Calculated properties

Crystal & Symmetry & Functional & Mean atomic volume [Å³/atom] & observed \\
\hline
InPS$_{4}$ & No. 82 & RPBE & 29 & volume = 23.87 Å³/atom (diffraction) \\
monoclinic Cu$_{2}$GeS$_{3}$ & No. 9 & PBE+D3 & 18 & - \\
CsBi3Se5 & Pnma & BLYP & 37 & volume = 32.86 Å³/atom (293 K, diffraction) \\
BaCoF$_{4}$ & No. 36 & LDA & 14 & volume = 15.02 Å³/atom (diffraction) \\
antiperovskite CMgNi$_{3}$ & - & vdW-DF3-opt2 & 11 & - \\
O$_{2}$Zr & No. 137 & HSE06 & 11 & volume = 11.13 Å³/atom (diffraction) \\
AlTi4N3 & P63/mmc & vdW-DF2 & 12 & volume = 11.33 Å³/atom (diffraction) \\
Na$_{3}$Li(SO$_{4}$)$_{2}$·6H$_{2}$O & No. 161 & revPBE+D3 & 10 & - \\
K2Mn(SO4)2·2H2O & P-1 & PBE0 & 12 & volume = 11.94 Å³/atom (diffraction) \\
hcp Mg & P63/mmc & HSE06+D3 & 21 & volume = 23.24 Å³/atom (diffraction) \\
Ni2MnGa & Fm-3m & PBE+D3 & 12 & - \\
NaO$_{6}$ScSe$_{2}$ & No. 62 & optB86b-vdW & 14 & volume = 14.24 Å³/atom (298 K, diffraction) \\
B1 CeN & - & rev-vdW-DF2 & 16 & volume = 15.73 Å³/atom (diffraction) \\
hcp Tb & - & LDA & 29 & volume = 32.13 Å³/atom (diffraction) \\
Al$_{2}$Mo$_{3}$O$_{12}$ & No. 14 & PBE0 & 15 & - \\
Br$_{2}$Mn & No. 164 & MACE-MPA-0 (a learned potential that was trained on PBE), at its own relaxed structure and not DFT's & 30 & - \\